DFT results

At the r2SCAN meta-GGA level, Ga_Al (site 3 of 6) in ordered AlP0.5As0.5 (#156) (site fraction 1/24) shows a calculated largest eigenvalue gap in the neighborhood of the Fermi level of 1.822 eV and a calculated HOMO-LUMO energy gap ΔEHL of 1.822 eV.

When TiO2 (Pbcn) is measured, the optical gap is 3.18 eV (nanostructure, roughly, taken as an indirect gap, at an unstated temperature, by EELS and diffuse reflectance, on a nanocrystalline powder). At the DFT (PBEsol) level, Pd_Ti in α-PbO2-type titanium dioxide (site fraction 1/8) shows a calculated largest eigenvalue gap in the neighborhood of the Fermi level of 1.221 eV and a calculated HOMO-LUMO energy gap ΔEHL of 1.221 eV.

According to r2SCAN meta-GGA, a neutral As vacancy in CaBe2As2 (P-3m1) (45-atom cell) (remark: doubtful: the moment doesn't fit the electron count, so bands are partly filled on this k-mesh) has a calculated largest eigenvalue gap in the neighborhood of the Fermi level of 1.154 eV and a calculated HOMO-LUMO energy gap ΔEHL of 0.000 eV.

According to LAK, V_Pb[0] (6-fold site) in O9Pb3Ti2Zr (#6) (simulation box of 30 atoms) has a calculated largest eigenvalue gap in the neighborhood of the Fermi level of 1.557 eV and a calculated HOMO-LUMO energy gap ΔEHL of 1.170 eV.

Experiment gives SSeSn (alloy, P-3m1) a band gap of 1.59 eV (nanostructure, diffuse reflectance). At the r2SCAN+D3(BJ) level, P_S in Janus SSeSn (site fraction 1/9) shows a calculated largest eigenvalue gap in the neighborhood of the Fermi level of 0.842 eV and a calculated HOMO-LUMO energy gap ΔEHL of 0.000 eV.

At the HSEsol level, Cl_Te in a sheet of Sb2Se2Te (+1.5% in-plane biaxial strain, 1 in 7 substituted) shows a calculated largest eigenvalue gap in the neighborhood of the Fermi level of 0.707 eV, a calculated HOMO-LUMO energy gap ΔEHL of 0.000 eV, a total magnetic moment per cell of 1 μB and a largest local spin magnetic moment μ_spin of 0.030 μB.

At the HSEsol level, MgZn2S3 (P3m1) (under +1% of biaxial strain in the (0001) plane ({111} on the underlying cubic axes)) shows a calculated largest eigenvalue gap in the neighborhood of the Fermi level of 3.571 eV and a calculated HOMO-LUMO energy gap ΔEHL of 3.571 eV.

Experiment gives undoped CdGeLi2Se4 (orthorhombic) a band gap of 2.5 eV. At the HSE06 hybrid DFT level, Zn_Cd in CdGeLi2Se4 (#121) (site fraction 1/5) shows a calculated largest eigenvalue gap in the neighborhood of the Fermi level of 2.463 eV and a calculated HOMO-LUMO energy gap ΔEHL of 2.463 eV.

According to r2SCAN+rVV10, In_Y[0] (site 4 of 4) in AlInN6Y4 (#156) (simulation box of 36 atoms) has a calculated largest eigenvalue gap in the neighborhood of the Fermi level of 1.514 eV and a calculated HOMO-LUMO energy gap ΔEHL of 1.514 eV.

According to HSE06 hybrid DFT, V_O[0] (next to 2 Ge and 1 Ti) in GeO4Ti (#113) (simulation box of 24 atoms) has a calculated largest eigenvalue gap in the neighborhood of the Fermi level of 1.701 eV and a calculated HOMO-LUMO energy gap ΔEHL of 1.701 eV.

As measured, undoped ZnGeN2 (Pna21) has a band gap of 3.2 eV. At the mBJ level, In_Zn in zinc germanium nitride (#166) (site fraction 1/7) shows a calculated largest eigenvalue gap in the neighborhood of the Fermi level of 1.951 eV and a calculated HOMO-LUMO energy gap ΔEHL of 0.000 eV.

According to PBEsol+D3, AgNaO (#139) has a calculated largest eigenvalue gap in the neighborhood of the Fermi level of 1.300 eV and a calculated HOMO-LUMO energy gap ΔEHL of 1.300 eV.

At the DFT (PBEsol) level, Ge_Al in AlF5Ni (#12) (site fraction 1/4) (remark: doubtful: the moment doesn't fit the electron count, so bands are partly filled on this k-mesh) shows a calculated largest eigenvalue gap in the neighborhood of the Fermi level of 1.065 eV and a calculated HOMO-LUMO energy gap ΔEHL of 0.000 eV.

According to PBE0@PBE, Hg substituting for K in Rb2KAlF6 (Fm-3m) (1 in 4) (remark: doubtful) has a calculated largest eigenvalue gap in the neighborhood of the Fermi level of 4.142 eV.

According to HSE06@PBE, Au_Ag[0] in AgAuO (#67) (simulation box of 24 atoms) has a calculated largest eigenvalue gap in the neighborhood of the Fermi level of 1.579 eV and a calculated HOMO-LUMO energy gap ΔEHL of 1.579 eV.

At the HSE06@PBE level, V_O[0] (10-fold site) in ordered Hf0.5Zr0.5O2 (#115) (+2.4% biaxial strain in the (001) plane, 48-atom supercell) shows a calculated largest eigenvalue gap in the neighborhood of the Fermi level of 3.446 eV and a calculated HOMO-LUMO energy gap ΔEHL of 1.975 eV.